First-principles data

Within GGA-PBEsol, a neutral S vacancy (site 1 of 2) in GaAlS3 (R32) (70-atom cell, from the pure elements) is found to have a defect formation enthalpy ΔH_f of 2.5 eV.
Within GGA-PBEsol, a (110) film of Ag3Al7 (about 12 Å thick ({551} on the underlying cubic axes), with Co for the outermost Al) is found to have an electronic DOS in a window of about ±0.2 eV centered on the Fermi energy of 0.567 states/eV per atom, a spin polarisation of the electronic states near the Fermi level of -26.17 % and a maximum atom-resolved spin moment of 0.992 μB.
A neutral Ge monovacancy (V_Ge) (site 13 of 13) in SnGe13 (R3m) (42-atom host supercell) was studied in DFT-LDA, where its total spin moment per cell equals 0.000 μB and its maximum atom-resolved spin moment equals 0.000 μB.
Within PBEsol+SOC, Fe2PdNi2 (P4/mbm) is found to have an electronic DOS in a window of about ±0.2 eV centered on the Fermi energy of 0.733 states/eV per atom, a maximum atom-resolved spin moment of 2.792 μB and a largest magnitude of the atomic orbital moment μ_L of 0.056 μB.
Within GGA-PBEsol, the (110) face of NiIrSi (F-43m) (3.8 Å thick film) is found to have a WF of 5.2 eV.
Cu on the Ag site (Cu_Ag) (site 2 of 2) in CdAgKSe2 (P-1) (1 in every 6 substituted) was studied in GGA-PBEsol, where its energy of substitution equals 0.0 eV.
Within r²SCAN+D4, Ca2BN (C2/m) is found to have an electronic DOS in a window of about ±0.4 eV centered on the Fermi energy of 0.301 states/eV per atom.
gallium fluoride (GaF3) (R-3c) was studied in r²SCAN, where its cell volume per atom equals 12 Å³/atom. Experiment gives it a volume of 11.77 Å³/atom (293 K, diffraction).
Within vdW-DF2, NbCrF6 (P4/mmm) is found to have an electronic DOS in a window of about ±0.4 eV centered on the Fermi energy of 0.371 states/eV per atom, a spin polarisation of the electronic states near the Fermi level of -34.04 % and a maximum atom-resolved spin moment of 3.014 μB.
cobalt aluminide (CoAl) (P2_13) was studied in GGA-PBEsol, where its electronic DOS in a window of about ±0.4 eV centered on the Fermi energy equals 0.944 states/eV per atom.
Within r²SCAN+D3(BJ)-ATM+SOC, the (11-20) face of Hf3ScC2S2 (P3m1) (8.4 Å thick film) is found to have an electronic DOS in a window of about ±0.2 eV centered on the Fermi energy of 0.414 states/eV per atom.
Within r²SCAN+SOC, I on the S site (I_S) in Sc4PSe2S (P2/m) (1 in every 4 substituted) is found to have an electronic DOS in a window of about ±0.4 eV centered on the Fermi energy of 0.484 states/eV per atom.
Ti on the Pu site (Ti_Pu) in C15 Pt2Pu (1 in every 8 substituted) was studied in r²SCAN, where its electronic DOS in a window of about ±0.4 eV centered on the Fermi energy equals 1.248 states/eV per atom, its spin polarisation of the electronic states near the Fermi level equals 59.98 %, its total spin moment per cell equals 38.15 μB and its maximum atom-resolved spin moment equals 5.050 μB.
The (101) face of Co5NbSc4 (P4/mmm) (12.1 Å thick film) was studied in HISS, where its net magnetization equals 0.4 μB per atom.
Within HSE, the (0001) surface of rhombohedral NdOF (R-3m) (13.0 Å film) is found to have a maximum atom-resolved spin moment of 2.901 μB.
Within EAM (force field), the (100) face of CuAg2Mg (I4/mmm) (6.0 Å thick film) is found to have a surface energy σ of 0.9 J m-2.
Within LAK, WMg3O6 (P2_1/c) is found to have a calculated min. direct gap of 4.016 eV.
Within r²SCAN, Cd2SSe (P-4m2) is found to have a length of lattice vector a of 4.251 Å and a cell parameter along the c axis of 11.98 Å.
Within r²SCAN, the (001) face of indium niobate (InNbO4) (C2/m) (13.3 Å thick film) is found to have an electron affinity of 5.2 eV.
Within r²SCAN+SOC, the (11-20) face of ruthenium monoboride (RuB) (P-6m2) (9.9 Å thick film) is found to have a WF of 4.3 eV.
Within optB88-vdW, the (100) face of AlCuCa (I4/mmm) (4.3 Å thick film) (remark: doubtful: it includes the strain energy of another functional's geometry) is found to have a surface energy σ of 1.0 J m-2.
ZrNbNi2Ge4 (P4mm) was studied in r²SCAN, where its cell volume per atom equals 15 Å³/atom.
Within PET-OMat-S (machine-learned potential), MnVHfSi2 (C2/m) is found to have a Hill shear modulus of 86.63 GPa, a Young's modulus E in the Hill approximation of 221.2 GPa, a frequency of the highest optical mode at Γ in the computed cell of 478.6 1/cm, an isotropic Poisson ratio (VRH) of 0.277, a polycrystalline longitudinal sound velocity of 6.005 km/s and a transverse elastic wave velocity in the polycrystal of 3.336 km/s.
A neutral O monovacancy (V_O) (site 5 of 8) in Fe4La3CaO12 (Pm) (40-atom host supercell) was studied in r²SCAN+rVV10, where its electronic DOS in a window of about ±0.4 eV centered on the Fermi energy equals 0.208 states/eV per atom, its spin polarisation of the electronic states near the Fermi level equals -35.57 %, its total spin moment per cell equals 36.84 μB and its maximum atom-resolved spin moment equals 3.977 μB.
Within vdW-DF2, ZnTa8 (I4/mmm) is found to have an electronic DOS in a window of about ±0.2 eV centered on the Fermi energy of 0.928 states/eV per atom.
The (100) face of AlAg2BSe4 (I-4) (11.5 Å thick film) was studied in r²SCAN, where its ionization potential (IP) equals 5.8 eV.
Within r²SCAN+rVV10, the (010) face of Ga2InP2Sb (Imm2) (10.3 Å thick film) is found to have an electron affinity of 4.2 eV.
Within r²SCAN, a neutral Pd monovacancy (V_Pd) (site 1 of 3) in CuAu2Pd5 (Pbam) (32-atom host supercell) is found to have an average outward breathing displacement of the defect's nearest neighbours of -0.034 Å and a largest atomic shift in the host crystal of 0.073 Å.
Co on the Fe site (Co_Fe) (next to 4 Fe, 4 Ni and 4 Pd) in Ni2Pd2PtFe5 (P4mm) (with 20% cobalt) was studied in PBEsol+DMFT, where its maximum long-time d-shell magnetic moment in the paramagnetic phase equals 2.673 μB and its maximum equal-time d-shell moment equals 2.852 μB.
Within r²SCAN, a neutral Ge monovacancy (V_Ge) (next to 2 Co and 4 Fe) in CoFe5Ge6 (P2/m) (24-atom simulation cell, with respect to the elemental phases) (remark: doubtful: the cell may not be fully relaxed) is found to have a defect formation enthalpy ΔH_f of 1.3 eV.
Within r²SCAN, CoAgTe2 (R-3m) is found to have an electronic DOS in a window of about ±0.4 eV centered on the Fermi energy of 0.351 states/eV per atom.
The (11-20) face of Zn4BeS3Te2 (R3m) (7.9 Å thick film) was studied in r²SCAN, where its calculated VBM–CBM gap equals 2.4 eV.